Calculated properties

[LDA] Ba3Sn2As4 (space group P21/c, monoclinic): average volume per atom = 32 Å³/atom; vs experiment: volume 32.65 Å³/atom (diffraction)
[PET-OMat-S (machine-learned potential)] Co3NiSi8 (space group I4/mmm, tetragonal), uniaxial strain ε = +1.5% along [110]: average volume per atom = 13 Å³/atom
[MACE-MPA-0 (machine-learned potential)] Sr3HfTi2O9 (space group Cmmm), +2% biaxial strain in the (001) plane: average volume per atom = 13 Å³/atom
[PET-OMat-S (machine-learned potential)] ZrPdSi2 (space group Pmn21, orthorhombic): average volume per atom = 16 Å³/atom
[EAM (force field)] Al2Cu (space group P4/mmm): average volume per atom = 17 Å³/atom; vs experiment: Al2Cu (I4/mcm): volume 14.96 Å³/atom (diffraction)
[PBEsol] ordered Hf0.75Zr0.25N (space group C2/m, monoclinic): average volume per atom = 11 Å³/atom
[PET-OMat-S (machine-learned potential)] Ac3Si (space group P63/mmc): average volume per atom = 34 Å³/atom
[PBEsol] MnFeCoNi (space group Pmm2, orthorhombic), uniaxial strain ε = +1.6% along [100]: average volume per atom = 11 Å³/atom